DFT results

AgTa2Sb3 [P-4m2] by DFT (PBEsol) => density 11.36 g/cm³, mean distance to the nearest neighbour 2.826 Å, lattice constant a 3.830 Å, lattice constant c 8.322 Å, mean distance from the Ta site to its 9 nearest neighbours 2.904 Å
Fe3Se4 [C2/m], +0.8% isotropic strain within the (010) plane by DFT (PBEsol) => lattice constant a 11.98 Å, lattice constant b 3.395 Å, lattice constant c 5.991 Å, density 7.378 g/cm³, mean distance to the nearest neighbour 2.363 Å, shortest distance from Se to its first shell of neighbours 2.343 Å [experimental value: Fe3Se4 (C2/m): b = 3.54 Å (diffraction, on the paper's own axes); unstrained Fe3Se4 (monoclinic, pseudo NiAs type, C2/m): density 6.52 g/cm³ (powder, 293 K, X-ray density from cell, neutron diffraction)]
MoS2, ultrathin sheet by r2SCAN meta-GGA (remark: without LO-TO splitting) => top optical phonon 468 cm⁻¹
Zn3SSeTe [Cm], under uniaxial strain of -0.8% in the [010] direction by HSE06@PBE => calculated smallest direct gap 1.831 eV
Mo6AgS8 Chevrel phase by DFT (PBE) => lattice constant a 9.416 Å, lattice constant c 10.83 Å, density 5.633 g/cm³, mean distance to the nearest neighbour 2.423 Å, shortest distance from S to its first shell of neighbours 2.408 Å, longest distance from S to its first shell of neighbours 2.475 Å [experimental value: a = 9.307, c = 10.832 Å (rhombohedral Chevrel phase)]
FeSi-type RuSi [P213], at 6 GPa by r2SCAN meta-GGA => lowest optical phonon at the zone centre (negative if imaginary) 169.3 cm⁻¹
Cs2Mg3N2Se [P6/mmm] by MACE-MPA-0 (machine-learned potential) => lowest optical phonon at the zone centre (negative if imaginary) -174.5 cm⁻¹
Li2I3 [R-3c], 8 GPa by DFT (PBEsol) => change in volume -20.97 %